| Formula | Symmetry | Case | Functional | Volume [Å³ per atom] | measured |
|---|---|---|---|---|---|
| zinc-blende gallium arsenide | - | - | MACE-MPA-0 (machine-learned potential) | 24 | volume = 22.59 Å³/atom (diffraction) |
| SnGeTe2 | P4/mmm | (001) plane strained biaxially by +1% | GGA-PBE | 31 | - |
| SnSi2Ge3 | I-4m2 | - | r²SCAN | 24 | - |
| petříčekite (copper diselenide) | - | - | GGA-PBE | 20 | volume = 19.43 Å³/atom (diffraction) |
| W4Ag | Fmmm | - | EAM (force field) | 16 | - |
| KLaHf2O6 | Amm2 | at 2 GPa | GGA-PBEsol | 13 | - |
| MgMnSe2 | Cm | - | GGA-PBE | 26 | - |
| TiPtSi4 | F222 | at 20 GPa | GGA-PBEsol | 13 | - |
| Ga2SbAs | P3m1 | P3m1 ordering, 25% unlike pairs | GGA-PBEsol | 26 | - |
| Si4SSe7 | C2 | - | GGA-PBE | 27 | - |
| ScInO3 | R32 | at 8 GPa | GGA-PBEsol | 12 | - |
| lanthanum yttrium sulfide (LaYS3) | P3m1 | ε_[11-20] = +1%, uniaxial | MACE-MPA-0+D3(BJ) (machine-learned potential) | 24 | - |
| HfPtSi | Pnma | - | PET-MAD-S 1.6 (machine-learned potential) | 16 | volume = 15.91 Å³/atom (diffraction) |
| InGaO3 | R32 | - | MACE-MPA-0+D3(BJ) (machine-learned potential) | 11 | InGaO3 (P63/mmc): volume = 11.42 Å³/atom (diffraction) |
| InScN2 | P3m1 | P3m1 ordering, 38% unlike pairs | r²SCAN | 15 | - |
| Zr3Mo2Si3 | P63/mcm | - | GGA-PBE | 17 | - |